* Ti₃Ge (#223): AM05 (remark: doubtful: it includes the strain energy of another functional's geometry) enthalpy of formation -0.5 eV atom⁻¹
* Ti₂As (#129): mBEEF enthalpy of formation -0.9 eV atom⁻¹
* Ti6Zn2C (P4/mmm): HSE06 enthalpy of formation -0.3 eV atom⁻¹
* TiWCN (Pmn21): HSE06 (remark: doubtful: it includes the strain energy of another functional's geometry) enthalpy of formation -0.7 eV atom⁻¹
* Ba₃Y₄O₉ (#148): LDA (remark: doubtful: it includes the strain energy of another functional's geometry) enthalpy of formation -3.5 eV atom⁻¹
* Hf2ZrAl (P4/mmm): RPA@r²SCAN enthalpy of formation -0.2 eV atom⁻¹
* Ni2CuAl (P4/mmm): HSE06 (remark: doubtful: it includes the strain energy of another functional's geometry) enthalpy of formation -0.4 eV atom⁻¹; vs lab value: Ni2CuAl (alloy, Pm-3m): formation enthalpy = -155.6 kJ/mol, or -0.4032 eV/atom (high-temperature direct reaction calorimetry)
* CaScGe₂ (#38): MS-B86bl (remark: doubtful: it includes the strain energy of another functional's geometry) enthalpy of formation -0.6 eV atom⁻¹
* Ga₂PSb (#8): LDA enthalpy of formation -0.2 eV atom⁻¹
* PbZrO3 (P21/m): PBEsol enthalpy of formation -2.5 eV atom⁻¹
* Ba₃Sr₃P₃ICl₂ (#8): revTPSS (remark: doubtful: it includes the strain energy of another functional's geometry) enthalpy of formation -1.7 eV atom⁻¹
* BaTiAs2O8 (C2/m): SevenNet-l3i5+D3(BJ) (machine-learned potential) enthalpy of formation -2.1 eV atom⁻¹